First-principles data

With HSE06+BSE, we obtain for CdHfN2 (space group I-42d) (on the lattice of ZnHfN2) a refractive index at 589 nm with excitons of 2.648.
Calculations on Si6GeC5 (space group P31m) with r2SCAN yield a lowest optical phonon at the zone centre (negative if imaginary) of 192.3 cm⁻¹.
With PBEsol, we obtain for HfO$_{2}$ (hafnium oxide) (space group Pmn2$_{1}$, orthorhombic) (remark: without LO-TO splitting) a highest zone-center phonon of 681 cm-1. As measured, HfO2 (P21/c) has a highest zone-centre phonon of 773 cm⁻¹ (Raman scattering).
Calculations on Ga$_{2}$AgPt$_{2}$ (space group P-3m1, trigonal) with PBEsol (remark: without LO-TO splitting) yield a highest zone-center phonon of 212 cm-1.
With HISS, we obtain for Ga$_{5}$NAs$_{4}$ (space group I-4, tetragonal) a lowest optical phonon at the zone centre (negative if imaginary) of 105.1 cm⁻¹.
With r2SCAN, we obtain for Hg$_{2}$SiGePAs$_{3}$ (space group P1, triclinic) a density of 6.569 g/cm³, a mean distance to the nearest neighbour of 2.388 Å, a lattice constant a of 5.862 Å, a lattice constant b of 5.891 Å, a lattice constant c of 6.903 Å and a mean distance from the Hg site to its 4 nearest neighbours of 2.624 Å.
With r2SCAN+SOC, we obtain for α-tin (space group Fd-3m, cubic) (ε$_{biax}$ = +2% in the (111) plane, all other strains zero) a density of states within about 0.2 eV of the Fermi level of 0.054 states/eV per atom.
With r2SCAN, we obtain for Ga$_{3}$AlBa$_{4}$O$_{10}$ (space group Fmm2, orthorhombic) a formation energy of -2.56 eV/atom.
With WC, we obtain for ScAgSiSn (space group Pmmm, orthorhombic) a density of states within about 0.2 eV of the Fermi level of 0.442 states/eV per atom and a mean Fermi velocity of 6.618 10⁵ m/s.
Calculations on Zr2TiSe3Te3 (space group P3m1) with HSE06 (remark: doubtful: it includes the strain energy of another functional's geometry) yield a formation energy of -1.22 eV/atom.
Calculations on Ag$_{2}$In$_{2}$AuSb (space group R-3m, rhombohedral) with PBEsol yield a resistivity times mean free path, ρλ (along c) of 14.30 10⁻¹⁶ Ω m².
Calculations on SnInMn (space group I4mm, tetragonal) with RPA@PBEsol (remark: doubtful: it includes the strain energy of another functional's geometry) yield a formation energy of 0.12 eV/atom.
With PET-OMat-S (machine-learned potential), we obtain for Mn$_{5}$Ge (space group Cmmm, orthorhombic) a shear modulus (Hill average) of 79.58 GPa, a Young's modulus (Hill average) of 182.4 GPa, a Poisson's ratio (Hill average) of 0.146, a longitudinal speed of sound in a polycrystal of 4.831 km/s, a transverse speed of sound in a polycrystal of 3.109 km/s and an elastic Debye temperature of 448.0 K.
With HSEsol, we obtain for MoNb$_{4}$ (space group I4/m, tetragonal) ((001) biaxial strain, ε = -1%) a density of states within about 0.2 eV of the Fermi level of 0.962 states/eV per atom.
Calculations on CsAg2Cl3 (space group Immm) with SevenNet-l3i5 (machine-learned potential) (remark: without LO-TO splitting) yield a highest zone-center phonon of 206 cm-1.
Calculations on Cu$_{2}$CaSr (space group Amm2, orthorhombic) with BEEF-vdW yield a formation energy of -0.15 eV/atom.
Calculations on Ga$_{2}$CrO$_{4}$ (space group P-3m1, trigonal) with LDA yield a magnetic moment of 0.49 μB/atom.
Calculations on Pb$_{2}$CdSeTe$_{2}$ (space group I-4m2, tetragonal) with LAK (remark: doubtful) yield a hole mass (harmonic mean over directions) of 1.225 m_e.
Calculations on TiNbSb (space group P4/nmm, tetragonal) with r2SCAN+D3(BJ)-ATM yield a volume of 18.8 Å³/atom.
Calculations on MgTi$_{2}$ (space group I4/mmm, tetragonal) with LDA+SOC yield a formation energy of 0.03 eV/atom.
With r2SCAN, we obtain for Zn$_{3}$CdS$_{4}$ (space group P-4m2, tetragonal) a lattice constant a of 3.878 Å, a lattice constant c of 11.12 Å, a density of 4.338 g/cm³ and a mean distance to the nearest neighbour of 2.365 Å.
Calculations on InCu$_{2}$ (space group C2/c, monoclinic) with HSE06 yield a density of states within about 0.2 eV of the Fermi level of 0.249 states/eV per atom.
Calculations on AlGaY$_{3}$N$_{5}$ (space group R3m, rhombohedral) with PBEsol0+SOC yield a volume of 14.8 Å³/atom.
With GAM, we obtain for Y2Ag3 (space group I4/mmm) (on the lattice of Sc2Ag3) a density of states within about 0.2 eV of the Fermi level of 0.784 states/eV per atom.
With r2SCAN+D4, we obtain for InBPSb (space group Pmm2, orthorhombic) a formation energy of 0.02 eV/atom.
With r2SCAN, we obtain for Al$_{7}$N$_{3}$Sb$_{4}$ (space group R3, rhombohedral) (fixed Ga$_{7}$N$_{3}$Sb$_{4}$ cell) (remark: without LO-TO splitting) a highest zone-center phonon of 531 cm-1.
Calculations on ZrSe$_{3}$ (zirconium triselenide) (space group P2$_{1}$/m, monoclinic) with r2SCAN-L (remark: doubtful: it includes the strain energy of another functional's geometry) yield a formation energy of -1.17 eV/atom.
With r2SCAN, we obtain for CrHfC (space group P3m1, trigonal) a magnetic moment of 0.61 μB/atom.
Calculations on Sn2SSe3 (space group P-3m1) (on the lattice of Pt2SSe3) with HSE06 yield a computed smallest direct gap of 0.955 eV.
With MACE-MPA-0 (machine-learned potential), we obtain for Bi$_{2}$Ag$_{2}$SeTe$_{3}$ (space group C2/m, monoclinic) a volume of 29.3 Å³/atom.
With vdW-DF3-opt1, we obtain for SnCoLa$_{2}$ (space group R3m, rhombohedral) ((11-20) biaxial strain, ε = +1.6%) a volume of 25.0 Å³/atom.
Calculations on SnAg$_{2}$H$_{6}$ (space group P-3m1, trigonal) with OFR2 yield a formation energy of 0.45 eV/atom.